PBEsol ΔSCF, scaled to measurement run on yttrium oxyiodide (YOI) in P4/nmm, No. 129 finished: estimated energy of the first Ce³⁺ 4f–5d absorption band = 3.22 eV
r2SCAN run on Ga₂SiO₄ in Pna2₁, No. 33 finished: compression modulus = 37 GPa
a learned potential, on slabs that it relaxed and DFT didn't run on magnesium indium telluride (MgIn₂Te₄) in I-4, No. 82 finished: average surface energy of the equilibrium crystal shape from slabs relaxed with a machine-learned potential rather than DFT = 0.55 J m⁻², surface area share of the dominant form in the equilibrium morphology (slabs relaxed by ML potential, not DFT) = 38 %, Wulff shape flatness (MLIP-relaxed slabs, no DFT relaxation) = 1, Wulff shape elongation (MLIP-relaxed slabs, no DFT relaxation) = 1.07, Wulff shape sphericity (MLIP-relaxed slabs, no DFT relaxation) = 0.96
r2SCAN+rVV10 run on Rb₁₂Cu₄ZnNb₆Te₂₄ in C2, No. 5 finished: D_calc = 4.75 g/cm³, energy relative to competing phases = 37 meV per atom, cohesive energy = 3.50 eV/atom, DOS(EF) = 0.22 per eV per atom
r2SCAN run on potassium hexafluorocuprate(III) (K₃CuF₆) in Ia-3, No. 206 finished: shear modulus = 13 GPa, Young's modulus (Y) = 35 GPa
r2SCAN+rVV10 run on Sr₅Pt₄Sb₄Cl₂ in R-3m, No. 166 finished: D_calc = 7.26 g/cm³, energy relative to competing phases = 42 meV per atom, cohesive energy = 4.60 eV/atom, DOS(EF) = 0.42 per eV per atom
HSEsol run on MgAuScO₃ in R3m, No. 160 finished: average volume per atom = 13 A^3/atom
r2SCAN run on Hf₂ZrNbWC₅ in P6₃mc, No. 186 finished: magnetization M = 0.0 μ_B/atom
the study of a defect (r2SCAN, along one configuration coordinate) run on HfZrO2Se2 in P21, N on O's site finished: RT width of the acceptor PL band = 0.39 eV, defect Huang-Rhys factor S = 16.0
r2SCAN run on Ti₄VCrC₆ in P2/m, No. 10 finished: D_calc = 5.24 g/cm³, energy relative to competing phases = 24 meV per atom, cohesive energy = 6.77 eV/atom, DOS(EF) = 0.14 per eV per atom
r2SCAN run on TiSiSe in P4/nmm finished: magnetization M = 0.0 μ_B/atom
r2SCAN run on PbSiC2 in Pna21 finished: magnetization M = 0.0 μ_B/atom
r2SCAN run on Ca2HfTiO6 in R3 finished: magnetization M = 0.0 μ_B/atom
r2SCAN run on Rb₂PaTaO₆ in Imma, No. 74 finished: D_calc = 6.54 g/cm³, energy relative to competing phases = 52 meV per atom, cohesive energy = 6.34 eV/atom
r2SCAN run on Sr₆O₅S in C2/m, No. 12 finished: shear modulus = 49 GPa, Young's modulus (Y) = 123 GPa
r2SCAN run on lithium nitride hydride (Li₄NH) in I4₁/a, No. 88, (112) slab finished: valence band maximum below the vacuum level = 3.0 eV
HSE06 run on K₂TlIn₉Ga₆O₂₄ in P-3m1, No. 164 finished: computed energy band gap = 2.1 eV
r2SCAN+rVV10 run on InAlSb₂ in Pna2₁, No. 33 finished: enthalpy of formation = -0.2 eV/atom
r2SCAN run on LiAl3SiB2O10 in P21 finished: compression modulus = 228 GPa
PBEsol run on BaSc₂Se₄ in Cmcm, No. 63 finished: D_calc = 5.17 g/cm³, energy relative to competing phases = 34 meV per atom
HSE06 run on LiPtAsS₂ in P2₁, No. 4 finished: computed energy band gap = 2.4 eV
r2SCAN run on NaNbS₂ in P6₃/mmc, No. 194 finished: enthalpy of formation = -1.4 eV/atom
r2SCAN run on Ni₂Pt₃ in P-1, No. 2 finished: shear modulus = 81 GPa, Young's modulus (Y) = 217 GPa
B3LYP run on BiAu₁₇Al₁₈S₃₆ in Amm2, No. 38 finished: average volume per atom = 20 A^3/atom